DFT results

Crystal	Space group	Case	Method	Remark	Result	observed
BaAl2As2	R-3m	-	r2SCAN	-	density of states within about 0.2 eV of the Fermi level 0.062 states/eV per atom	-
Sc6As2PSe3	C2/m	+1.2% uniaxial strain along [100]	PBEsol	-	volume 19.5 Å³ per atom	-
Zn$_5$Se$_2$Te$_3$	I-4m2, no. 119	-	HSE06	-	mean electron mass 0.12 electron masses	-
BN	F-43m	+2.4% uniaxial strain along [111]	SCAN	-	volume 6.0 Å³ per atom	unstrained BN (F-43m): volume = 5.91 Å³/atom (diffraction)
MgSc$_2$Ir	Fm-3m, no. 225	-	optB88-vdW	-	density of states within about 0.2 eV of the Fermi level 0.758 states/eV per atom; mean Fermi velocity 3.256 10⁵ m/s	-
CsGaS$_2$-mC16	C2/c, no. 15	-	r2SCAN	-	static permittivity 7.8	-
ZrNbVN3	Cm	on the lattice of TaNbVN3	r2SCAN+SOC	-	density of states within about 0.2 eV of the Fermi level 0.487 states/eV per atom	-
Rh$_3$Al$_2$In	P4/mmm, no. 123	-	PBEsol	-	bulk modulus 195 GPa	-
CClF$_3$	Cmc2$_1$, no. 36	pressure: 8 GPa	r2SCAN+D3(BJ)	-	calculated smallest direct gap 7.228 eV	-
W	Pm-3n, no. 223	+1.5% (001) biaxial strain	PET-OMat-S (machine-learned potential)	-	volume 16.8 Å³ per atom	unstrained W (Pm-3n): volume = 16.42 Å³/atom (diffraction)
TiNI	P4/nmm	-	HSE06+D3(BJ)	-	calculated band gap 1.21 eV	-
wurtzite AlP	P6$_3$mc, no. 186	pressure: 1 GPa	DD-RSH-CAM	-	calculated smallest direct gap 3.291 eV	AlP (F-43m) at ambient pressure: smallest direct gap = 3.6 eV (298 K, at zone centre)
BaMoRuAs$_2$	I-4m2, no. 119	-	SevenNet-0 (machine-learned potential)	-	volume 22.2 Å³ per atom	-
MgZn2WN4	I-42m	-	SOGGA11	-	volume 12.5 Å³ per atom	-
BaCaZnSb$_2$	Cmc2$_1$, no. 36	-	r2SCAN	-	volume 31.7 Å³ per atom	-
MgGeTe2	R-3m	-	PBEsol	-	lowest optical phonon at the zone centre (negative if imaginary) 71.38 cm⁻¹	-
Rb4SeS5	Cm	-	PBEsol	-	bulk modulus 16 GPa	-
MgCdHg$_3$S$_5$	R3m, no. 160	-4.5% (10-10) biaxial strain	PBEsol	-	energy relative to the unstrained cell 23.45 meV/atom; mean in-plane stress, positive in tension -3.322 GPa	-
LiSc2TaO6	R3	-	optPBE-vdW	-	lowest optical phonon at the zone centre (negative if imaginary) 156.5 cm⁻¹	-
Ca3Se2Te	P-3m1	-	PBEsol	-	lowest optical phonon at the zone centre (negative if imaginary) 82.75 cm⁻¹; mean electronic relative permittivity 6.284; mean lattice thermal conductivity at 300 K 6.268 W/(m K); lattice thermal conductivity across the c axis at 300 K 6.198 W/(m K); lattice thermal conductivity along the c axis at 300 K 6.407 W/(m K); mean lattice thermal conductivity at 300 K with a single isotope of each element 6.532 W/(m K)	-
ZrAg5Ga	P4/mmm	on the lattice of ZrPd5Ga	HSE06	-	calculated band gap 0.00 eV	-
Sr$_2$PdCuP$_2$	P-6m2, no. 187	-	MACE-MPA-0 (machine-learned potential)	-	volume 21.7 Å³ per atom	-
ZnAl2O4 spinel	Fd-3m	-0.75% uniaxial strain along [111]	optB86b-vdW	-	calculated band gap 4.01 eV	-
Ti$_4$N$_4$At$_3$Br	Fmm2, no. 42	keeping the Hf$_4$N$_4$At$_3$Br lattice	HSE06+D3(BJ)	-	calculated band gap 0.25 eV	-
Ti$_2$CS	R3m, no. 160	-	LDA	-	mean Fermi velocity 3.292 10⁵ m/s	-
BAl4Sb5	Cm	-	HSE06	without LO-TO splitting	top optical phonon 541 cm⁻¹	-
Be$_2$HF$_3$	C2, no. 5	-	PBEsol	-	static permittivity 3.3	-
Al$_4$PAs$_2$Sb	R3m, no. 160	pressure: 3 GPa	PBEsol	-	calculated smallest direct gap 0.709 eV	-
Nb$_2$Pd	I4/mcm, no. 140	-2.4% (001) biaxial strain, out-of-plane dimension fixed	HSE06	-	lowest optical phonon at the zone centre (negative if imaginary) 78.05 cm⁻¹	-
In$_2$B$_2$O$_4$SeS	Cm, no. 8	-	DD-PBE0+SOC	-	calculated band gap 2.84 eV	-
YCuAs	P-6m2, no. 187	-	r2SCAN	-	resistivity times mean free path, ρλ (in the basal plane) 16.58 10⁻¹⁶ Ω m²; resistivity times mean free path, ρλ (along c) 16.64 10⁻¹⁶ Ω m²	-
Sc$_3$GeSe$_2$	Immm, no. 71	-	r2SCAN	without LO-TO splitting	top optical phonon 256 cm⁻¹	-